Calculated properties

formula, space group, case, expt., theory, ionisation energy [eV]
InGa2P3, Imm2, "(0 1 0) facet, 11.8 Å film", -, DFT (r2SCAN), 5.6
α-GeSe, Pnma, "ultrathin sheet, 3 layers", "GeSe (orthorhombic layered, Pnma): ionisation energy = 5.48 eV (XPS)", DFT (LDA), 4.4
InBr, Cmcm, "ultrathin sheet, 2 layers", -, vdW-DF2, 5.3
CdTe, -, "(1 1 0) facet, 7.0 Å film", ionisation energy = 5.78 eV ((110) face), revPBE, 5.2
rock-salt NaF, Fm-3m, "(001) surface, 9.3 Å film", -, DFT-PBEsol, 6.8
wurtzite AlN, P63mc, "(11-20) surface, 6.3 Å film", "AlN (P63mc): ionisation energy = 9.5 eV (air-exposed epitaxial film, unchanged after sputter and anneal, synchrotron ARUPS)", vdW-DF-cx, 5.9
ordered PbS0.75Se0.25, R-3m, "(10-10) facet, 6.2 Å film", -, SCAN, 4.8
3C-SiC, F-43m, "(110) surface, 18.6 Å film, hydrogen-capped", -, DFT (LDA), 5.2